We ran Boltzmann equation in r2SCAN+U on Cu5Cr2O10 [P-1] (remark: without scattering by spins) and found that its ratio of maximum to minimum directional lattice thermal conductivity at 300 K from the Boltzmann transport equation with r2SCAN+U is 1.86, its lattice thermal conductivity along the least conductive direction at 300 K (BTE, r2SCAN+U) is 2.11 W/mK, its average lattice thermal conductivity at 300 K from the Boltzmann transport equation with r2SCAN+U is 2.77 W/mK and its average lattice thermal conductivity at 300 K for a grain size of 50 nm (r2SCAN+U) is 1.8 W/mK.
When Na$_2$Zn$_2$O$_3$ [P2$_1$/c] is calculated with r2SCAN, the volume per atom is 12.7 A^3/atom. Experimentally, Na2Zn2O3 (P21/c) has a volume of 12.91 Å³/atom (diffraction).
We ran r2SCAN on La$_4$GeSbTe$_2$ [P2/m] and found that its elastic shear modulus is 32 GPa and its modulus of elasticity is 81 GPa.
When Y$_2$FeCrO$_6$ [P2$_1$/c] is calculated with r2SCAN+U, the volume per atom is 11.1 A^3/atom.
When BaSr$_3$Zr$_4$Se$_{12}$ [Pm] is calculated with r2SCAN, the κ$_{lat}$ along the a axis at 300 K from the phonon Boltzmann equation in r2SCAN is 0.95 W/mK, the κ$_L$ along b at 300 K (r2SCAN, phonon BTE) is 2.42 W/mK, the c-axis κ$_{lat}$ at 300 K from first-principles Boltzmann transport (r²SCAN) is 0.88 W/mK, the phonon MFP at 50% of cumulative κ$_L$ at 300 K from the Boltzmann transport equation with r2SCAN is 12.3 nm, the κ$_L$ (avg., isotopically pure, 300 K, r2SCAN-BTE) is 1.43 W/mK and the four-phonon scattering rate of heat-carrying phonons normalized to their total rate at 300 K (Boltzmann equation, r2SCAN functional) is 7.9 %.
We ran r2SCAN on the (211) surface of ScCo3C [Pm-3m] and found that its surface energy γ is 2.50 J/m2.
We ran r2SCAN on AgVS$_2$ [P6$_3$/mmc] and found that its volume per atom is 17.5 A^3/atom.
We ran the bands' velocities (r2SCAN, with PBEsol's spin-orbit correction) on TaMo$_3$ [Fm$\bar{3}$m] and found that its Drude plasma frequency from r2SCAN, SOC-corrected where applicable is 7.10 eV.
When Ag$_2$ZnSiSe$_4$ [I$\bar{4}$] is calculated with r2SCAN, the net spin moment is 0.00 μ_B/atom.
When Cu$_2$HgGeTe$_2$S$_2$ [C2] is calculated with r2SCAN, the formation energy is -0.24 eV/atom.
When Hf$_2$InP [P6$_3$/mmc] is calculated with r2SCAN+rVV10, the elastic shear modulus is 62 GPa and the modulus of elasticity is 159 GPa.
When CsHg2Cl5 [P21/m] is calculated with r2SCAN, the high-frequency relative permittivity is 3.39.